Simulation summary

## CsSnBr2I (Amm2), -2% uniaxial strain along [001]
PBE+D3(BJ) results
computed E_g (direct): 0.245 eV
lab value: unstrained CsSnBr2I (alloy, Pm-3m): band gap = 1.62 eV (diffuse reflectance)

## Sr3PrMn4O12 (Amm2)
PBE+U results
E_form: -2.6 eV/atom

## ordered GaTe0.5Se0.5 (P3m1)
HSE06@PBE results
computed VBM–CBM gap: 0.6 eV
lab value: GaTe0.5Se0.5 (alloy, monoclinic, C2/m): band gap = 1.8 eV (nanostructure, photoluminescence)

## Mg2TiSiO6 (R3), under 3 GPa pressure
GW (G0W0 from PBE) results
computed VBM–CBM gap: 5.8 eV

## LiZn2 (P6_3/mmc), with the lattice vectors of MgZn2
GGA-PBEsol results
remark: doubtful
electronic density of states near the Fermi level (within about 0.4 eV): 0.293 states/eV per atom

## Al6Se5S (Cm)
PBE+D3(BJ) results
hole eff. mass (directional harmonic avg.): 0.455 m₀

## Cr2WHfN4 (P3m1)
PET-OMat-S (machine-learned potential) results
cell volume per atom: 10 A^3/atom

## H2ZrMoO6 (R-3)
GGA-PBE results
effective mass of electrons: 0.65 m₀

## Hf2TiMoSi2 (P2_1/m), (010)-plane biaxial strain: +2.4%
GGA-PBE results
cell volume per atom: 17 A^3/atom

## PbAsSe, sheet
r2SCAN+rVV10 results
ionization potential: 6.0 eV

## Sr2ZrSnO6 (I4/m), (001)-plane biaxial strain: +2.25%
rSCAN results
remark: doubtful
hole eff. mass (directional harmonic avg.): 2.079 m₀

## IrCuF8 (Imm2), ε_[100] = -0.75%, uniaxial
PET-OMat-S+D3(BJ) (machine-learned potential) results
elastic strain energy: 0.239 meV atom⁻¹
uniaxial stress (+ tensile, − compressive): -0.769 GPa

## NaGd4FeO8 (Cmmm)
PBE+U results
unit-cell edge length a: 5.525 Å
unit cell dimension b: 12.05 Å
c-axis length: 5.557 Å

## Sb3B5N8 (P3m1), with the lattice vectors of Al3B5N8
PBE+D3(BJ) results
electronic density of states near the Fermi level (within about 0.4 eV): 0.130 states/eV per atom

## tungsten triselenide (P6/mmm)
r²SCAN results
electronic density of states near the Fermi level (within about 0.4 eV): 0.671 states/eV per atom
relative energy E_rel (reference: P4/ncc structure): 313.4 meV atom⁻¹

## fluorite-type barium dichloride, ε_[001] = +1%, uniaxial
GGA-PBEsol results
low-frequency dielectric constant: 8
lab value: unstrained BaCl2 (Pnma): static permittivity = 11.4 (293 K, anhydrous)

## rutile GeO2 (P42/mnm), +2% biaxial strain in the (001) plane
GGA-PBE results
remark: without LO-TO splitting
highest Γ-point phonon frequency: 755 cm^-1
lab value: unstrained GeO2 (rutile-type, P42/mnm): highest zone-centre phonon = 873 cm⁻¹ (300 K, micro-Raman spectroscopy)

## Nb3AsP2 (Cm), Cm ordered phase, 25% dissimilar pairs
PET-OMAD-S (machine-learned potential) results
total energy with respect to the Cm configuration with 42% unlike-atom pairs: -4.008 meV atom⁻¹

## aluminum monophosphide (P-6m2)
GFN1-xTB (tight binding) results
compression modulus: 80 GPa
lab value: AlP (F-43m): bulk modulus = 95 GPa

## Sn4C9Si3 (P3m1), (0001)-plane biaxial strain: +0.8%
rVV10 results
strain component in the direction normal to (0001): -0.121 %

## HfSi5N8 (I-4)
GGA-PBE results
cell volume per atom: 11 A^3/atom

## rock-salt ScN (Fm-3m)
revPBE results
remark: without LO-TO splitting
highest Γ-point phonon frequency: 273 cm^-1
lab value: ScN (Fm-3m): highest zone-centre phonon = 340.7 cm⁻¹ (film, spectroscopic ellipsometry)

## ordered W0.5Mo0.5Se2, sheet
rev-vdW-DF2 results
ionization potential: 5.4 eV

## nickel diantimonide (Pnnm)
revPBE results
electronic density of states near the Fermi level (within about 0.2 eV): 0.453 states/eV per atom